First-principles data

With DFT-PBE, we obtain for Hf2S3Se (space group Imm2) (remark: doubtful: it includes the strain energy of another functional's geometry) an E_form of -1.56 eV atom⁻¹. Calculations on IrSb3 (space group Im-3) (+0.8% uniaxial strain along [111]) with DFT (r2SCAN) yield a cell volume per atom of 25.5 A^3/atom. In the lab, unstrained IrSb3 (Im-3) shows a volume of 24.73 Å³/atom (diffraction). With DFT-PBE, we obtain for HfSiC2 (space group P3m1) (+3% biaxial strain in (0001), no Poisson relaxation) a ⟨σ_∥⟩ (tension positive) of 10.06 GPa. With SevenNet-0 (machine-learned potential), we obtain for TiSiC2 (space group Cm) a cell volume per atom of 11.7 A^3/atom. Calculations on Hf4Al3 (space group P6/mmm) with PET-OMat-S (machine-learned potential) yield an E_form of -0.36 eV atom⁻¹. Calculations on antiperovskite Ca3PbO (space group Pm-3m) (+1% uniaxial strain along [110]) with DFT (r2SCAN) (remark: without LO-TO splitting) yield an ω_max(Γ) of 298 1/cm. With DFT (LDA), we obtain for Y2ScInN4 (space group C2/m) ([001] axis strained uniaxially by -2.4%) an energy relative to the unstrained structure of 6.698 meV/atom and a uniaxial stress σ (positive in tension) of -7.041 GPa. With DFT-PBE, we obtain for ζ-diniobium pentoxide (remark: doubtful: it includes the strain energy of another functional's geometry) an E_form of -2.62 eV atom⁻¹. In experiments on Nb2O5 (high-temperature form, P2/m), the formation enthalpy is -454 kcal/mol (298 K). With MACE-MPA-0+D3(BJ) (machine-learned potential), we obtain for trigonal caesium antimony bromide ([1-100] axis strained uniaxially by +2%) (remark: without LO-TO splitting) an ω_max(Γ) of 213 1/cm. Measurements on unstrained Cs3Sb2Br9 (layered vacancy-ordered perovskite, P-3m1) find a highest zone-centre phonon of 210 cm⁻¹ (powder, 300 K, Raman spectroscopy). With SevenNet-l3i5 (machine-learned potential), we obtain for Pb3Sn5 (space group C222) an E_form of 0.05 eV atom⁻¹. With DFT-PBE, we obtain for MoRu11 (space group R32) ([1-100] axis strained uniaxially by -1%) an electronic density of states near the Fermi level (within about 0.4 eV) of 0.899 states/eV per atom, an energy relative to the unstrained structure of 2.088 meV/atom and a uniaxial stress σ (positive in tension) of -4.870 GPa. With HSE06+D3(BJ), we obtain for tungsten(IV) oxide (WO2) (space group P63/mmc) a theoretical band gap of 1.64 eV.